G0W0 from r2SCAN gives LiZn₂InSe₄ (space group P-42m, No. 111) a calculated excess of the least direct gap over the band gap by G0W0, before the exciton of 0.00 eV.

DFT-r2SCAN gives Sc₆MgZnN₂ (space group Fm-3m, No. 225) a shear modulus of 78.7 GPa and a Young's modulus of 189 GPa.

DFT (LDA) predicts that SrPb₂(PF₆)F₅ (space group P1, No. 1) has a calculated least direct gap of 5.09 eV.

DFT-r2SCAN predicts that UIrPtGaSi (space group P4/nmm) has a magnetic moment of 0.00 μB per atom.

DFT-PBE predicts that Cr₂ReO₆ (space group P4₂/mnm, No. 136) has a volume of 10.3 Å³ per atom. In the lab, it shows a volume of 10.22 Å³/atom (diffraction).

DFT-r2SCAN gives Ba₃VO₃(BO₃) (space group P2₁, No. 4) a density of 5.29 g/cm³, an energy above competing phases of 34 meV/atom and a cohesive energy of 6.01 eV/atom.

r2SCAN+U predicts that CeV₂O₇ (space group Cmc2₁, No. 36) has a volume of 12.0 Å³ per atom.

DFT-PBE predicts that ZrNiPb half-Heusler has a magnetic moment of 0.00 μB per atom.

DFT-r2SCAN gives LuAlO3 (space group P63cm) a calculated least direct gap of 4.45 eV.

DFT-PBE gives K₂ScIO₆ (space group Fm-3m, No. 225) a density of 4.37 g/cm³ and a cohesive energy of 4.19 eV/atom.

r2SCAN+rVV10 gives Ba₂Cd₃Al (space group Pmc2₁, No. 26) a volume of 30.2 Å³ per atom.

PBEsol+DMFT at 600 K with a fixed double counting gives MnFe2As3 (space group P63/mcm) (double counting: fixed, kelvin: 600) a magnetic ions' share of the states at the poorer edge of the gap by DMFT, taken as 0 if there is no gap or a wide band sets it of 0.0 %.

DFT-PBE predicts that manganese heptoxide (Mn₂O₇) (space group Cmm2, No. 35) (no spin) has a density of 1.78 g/cm³ and a cohesive energy of 4.39 eV/atom.

DFT-r2SCAN predicts that Sc₃Ti₅Nb₈ (space group Pm-3m, No. 221) has a volume of 18.5 Å³ per atom.

DFT-r2SCAN gives Y₂Mo₂Co₁₅ (space group R-3m, No. 166) a volume of 13.0 Å³ per atom.

DFT-r2SCAN predicts that TaB2 (space group R-3m) has a density of 11.89 g/cm³, an energy above competing phases of 43 meV/atom, a cohesive energy of 7.48 eV/atom and a states at Fermi level of 0.24 per eV per atom. When TaB2 (P6/mmm) is measured, the cohesive energy is 502.9 kcal/mol (derived from formation enthalpy at 298 K). When TaB2 (hexagonal, P6/mmm) is measured, the density is 12620 kg/m³, or 12.62 g/cm³.

DFT-r2SCAN predicts that Mg₅Ni₃Mn₄O₇ (space group P4/mmm, No. 123) has a volume of 10.3 Å³ per atom.

DFT-r2SCAN predicts that LiGdCuI₅ (space group I-4, No. 82) has a calculated band gap of 1.46 eV.

DFT-r2SCAN predicts that Tl₂Cu₂ZrTe₄ (space group C222, No. 21) (no spin) has a density of 6.97 g/cm³ and a cohesive energy of 3.48 eV/atom.

DFT-HSE06 gives Cu₄Au₂O₇ (space group C2, No. 5) a calculated band gap of 0.43 eV.

DFT-r2SCAN predicts that Gd5Ge3C (space group P63/mcm) has a magnetic moment of 0.00 μB per atom.

r2SCAN+rVV10 predicts that Na₂Pd₂In₃ (space group P-3m1, No. 164) (no spin) has a density of 5.95 g/cm³, a cohesive energy of 3.04 eV/atom and a states at Fermi level of 0.464 per eV per atom.

DFT-r2SCAN gives LaReB₄ (space group Cmmm, No. 65) a density of 8.99 g/cm³, an energy above competing phases of 79 meV/atom, a cohesive energy of 6.52 eV/atom and a states at Fermi level of 0.31 per eV per atom.

HSEsol predicts that Ag₇Br₉ (space group Imm2, No. 44) has a largest atomic moment of 0.07 μB and a magnetisation of 0.00 T.